Calculated properties

When HfB2 (P-3m1) is calculated with r2SCAN, the unit cell dimension a is 3.137 angstrom and the lattice constant c is 3.479 angstrom.

We ran PBEsol on a (110)-oriented ZrGeTe4 surface (Cmc21, no. 36) (7.7 Å thick layer) and found that its surface energy γ is 0.63 J/m^2.

We ran PET-OMAD-S (machine-learned potential) on a neutral Se-site vacancy (V(Se)) (next to 3 Ti) in TiSnSe4 (P-3m1, no. 164) (relative to the pure elements, supercell of 24 atoms) (remark: doubtful: it includes the strain energy of another functional's geometry) and found that its formation energy is 2.22 eV.

When Pd6SiGe2 (P-6, no. 174) is calculated with PBEsol, the crystal density is 10.32 g/cm³, the average nearest-neighbour interatomic distance is 2.481 angstrom, the unit cell dimension a is 6.602 angstrom, the lattice constant c is 3.462 angstrom, the average bond length from Ge to its 9 closest atoms is 2.591 angstrom and the average bond length from Si to its 9 closest atoms is 2.528 angstrom.

When a nanosheet of GeBiSbTe4 (R3m, no. 160) (number of layers: 1) is calculated with rVV10, the E_form is -0.08 eV per atom.

When ScInO3 (R-3, no. 148) is calculated with MACE-MPA-0 (machine-learned potential), the bulk modulus is 162 GPa.

We ran PBEsol on TiFe (Pm-3m) and found that its unit cell dimension a is 2.920 angstrom. In the lab, it shows a = 2.978 Å (bcc, 298 K).

We ran r2SCAN on Ga-site Ge (Ge(Ga)) in a sheet of InGaTe2 (dopant: Ge, 25%) and found that its vertical distance between the top and bottom atoms is 5.295 angstrom, its average distance from the impurity site to the 4 nearest atoms is 2.770 angstrom and its relative change in area per atom is 1.413 %.

When a sheet of SnSb2Te4 (R-3m) (2 layers) is calculated with rev-vdW-DF2, the electron affinity χ is 4.52 eV.

We ran PBE on the (11-20) surface of alpha-GeTe (R3m) (22.9 Å film) and found that its electron affinity χ is 4.19 eV. Measurements on GeTe (R3m) find an electron affinity of 4.2 eV (2e+20 carriers per cm³, from Al-Al2O3-GeTe junction, tunnelling).

We ran LDA on a nanosheet of SrBiS2F (P4/nmm, no. 129) (2-layer) and found that its electron affinity χ is 4.85 eV.

When a (100) slab of TaTiSi2 (~10 Å thick, indexed on the ordered crystal's axes, outermost Ti replaced by Zr) is calculated with LDA, the work function φ is 4.11 eV.

We ran PET-OMAD-S (machine-learned potential) on a (11-20)-oriented Li3InGa surface (R3m, no. 160) (4.5 Å thick layer) and found that its surface energy γ is 0.64 J/m^2.

We ran PBEsol+D3(BJ) on In-site Ge (Ge(In)) (site 1 of 5) in In5GaP6 (Pm, no. 6) (1/10 substitution) and found that its computed largest gap near E_F is 0.509 eV and its computed energy of the lowest unoccupied state relative to the highest occupied state is 0.000 eV.

When the (101) surface of Ni3Zn2Al (P4/mmm) (10.7 Å film) is calculated with PBE, the surface energy γ is 1.79 J/m^2.

When a (11-20)-oriented Sn4PbS3Te2 surface (R3m, no. 160) (8.6 Å thick layer) is calculated with PBE, the electron affinity χ is 3.58 eV.

We ran PET-OMat-S (machine-learned potential) on a neutral In-site vacancy (V(In)) in CuAu-ordered InGaSb2 (P-4m2, no. 115) (relative to the pure elements, supercell of 32 atoms) and found that its formation energy is 1.87 eV.

We ran LAK on the (001) facet of naquite (iron monosilicide) (11.1 Å thick layer) (remark: doubtful: it includes the strain energy of another functional's geometry) and found that its surface energy γ is 2.63 J/m^2.

When Si2GeSn (P3m1, no. 156) is calculated with LDA, the electronic density of states near the Fermi level (within about 0.4 eV) is 0.094 states/eV per atom.

When Ga4Al3P7 (R3m, no. 160) is calculated with PBE, the E_form is -0.51 eV per atom.

When Cd3FeO4 (Fmmm, no. 69) is calculated with PET-OMat-S (machine-learned potential) (remark: not the ground state; doubtful: the cell and its end members may not have kept one structure), the mixing energy relative to FeO and CdO in the P42/mmc structure is -3.550 meV atom⁻¹.

We ran MEAM (force field) on bct silicon (I4/mmm, no. 139) and found that its volume per atom is 20.8 Å3/atom. As measured, Si (Fd-3m) has a volume of 20.02 Å³/atom (diffraction).

When a neutral S antisite on the Mo site (S(Mo)) in TaMoS2Se2 (P3m1, no. 156) (-1.5% biaxial strain in the (0001) plane, 24-atom supercell) is calculated with optB88-vdW (remark: doubtful), the electronic density of states near the Fermi level (within about 0.4 eV) is 0.549 states/eV per atom.

When the (110) facet of tetrataenite (NiFe) (10.7 Å thick layer) is calculated with PBE (remark: doubtful), the spin polarization ratio near the Fermi energy is -72.31 %.